Calculated properties

According to GAM, Cs2Zn2AsSb (P-6m2) (remark: without LO-TO splitting) has a highest-frequency Γ mode without LO–TO splitting of 176 cm-1. At the r2SCAN level, Be2HgZnSe4 (Cm) (remark: without LO-TO splitting) shows a highest-frequency Γ mode without LO–TO splitting of 511 cm-1. According to PBEsol, CsZnP (P-6m2) (remark: without LO-TO splitting) has a highest-frequency Γ mode without LO–TO splitting of 317 cm-1. At the PBEsol level, Ag₂HgGeSe₂Te₂ (Fmm2, #42) ([100] axis strained uniaxially by +1.5%) (remark: without LO-TO splitting) shows a highest-frequency Γ mode without LO–TO splitting of 234 cm-1. According to PET-OMat-S (machine-learned potential), In₄Al₂PSb₅ (P3m1, #156) (remark: without LO-TO splitting) has a highest-frequency Γ mode without LO–TO splitting of 309 cm-1. According to PET-OMat-S (machine-learned potential), barium disilicide (P4₃32, #212) ((001) in-plane biaxial strain of +1.2%) (remark: without LO-TO splitting) has a highest-frequency Γ mode without LO–TO splitting of 324 cm-1. Experimentally, BaSi2 (orthorhombic, Pnma) has a highest zone-centre phonon of 486 cm⁻¹ (film, Raman microscopy). According to PET-OMAD-S (machine-learned potential), CsNaCdSnS₄ (I4̄, #82) (remark: without LO-TO splitting) has a highest-frequency Γ mode without LO–TO splitting of 346 cm-1. At the PET-OMat-S (machine-learned potential) level, IrNiSi₂ (Pmm2, #25) (remark: without LO-TO splitting) shows a highest-frequency Γ mode without LO–TO splitting of 379 cm-1. At the PET-OMat-S (machine-learned potential) level, Hg₂Cd₃S₄Se (R3m, #160) ((0001) in-plane biaxial strain of +2%) (remark: without LO-TO splitting) shows a highest-frequency Γ mode without LO–TO splitting of 267 cm-1. At the PET-MAD-S 1.6 (machine-learned potential) level, PbGe2 (I41/amd) (remark: without LO-TO splitting) shows a highest-frequency Γ mode without LO–TO splitting of 239 cm-1. At the r2SCAN+D3(BJ) level, HfSe3 (P21/m) (remark: without LO-TO splitting) shows a highest-frequency Γ mode without LO–TO splitting of 294 cm-1. Measurements on it find a highest zone-centre phonon of 296 cm⁻¹ (Ag diatomic Se-Se stretch, Raman). According to r2SCAN, chalcopyrite copper gallium sulfide (ε = -3% along [110], all other strain components zero) (remark: without LO-TO splitting) has a highest-frequency Γ mode without LO–TO splitting of 378 cm-1. Experimentally, unstrained CuGaS2 (chalcopyrite, I-42d) has a highest zone-centre phonon of 372 cm⁻¹ (Raman spectroscopy). At the r2SCAN level, post-perovskite magnesium metagermanate (Cmcm, #63) ((010) in-plane biaxial strain of +1%) (remark: without LO-TO splitting) shows a highest-frequency Γ mode without LO–TO splitting of 733 cm-1. Experiment gives unstrained MgGeO3 (R-3) a highest zone-centre phonon of 719 cm⁻¹ (powder, 293 K, Raman spectroscopy). According to HSE06, MoSi (P213) (remark: without LO-TO splitting) has a highest-frequency Γ mode without LO–TO splitting of 446 cm-1. According to HSE06, InAl₃SbAs₃ (P3m1, #156) ((101̄0) in-plane biaxial strain of -1.5%) (remark: without LO-TO splitting) has a highest-frequency Γ mode without LO–TO splitting of 385 cm-1. At the PBEsol level, Nb₂VSi₂ (P4/mbm, #127) (remark: without LO-TO splitting) shows a highest-frequency Γ mode without LO–TO splitting of 493 cm-1.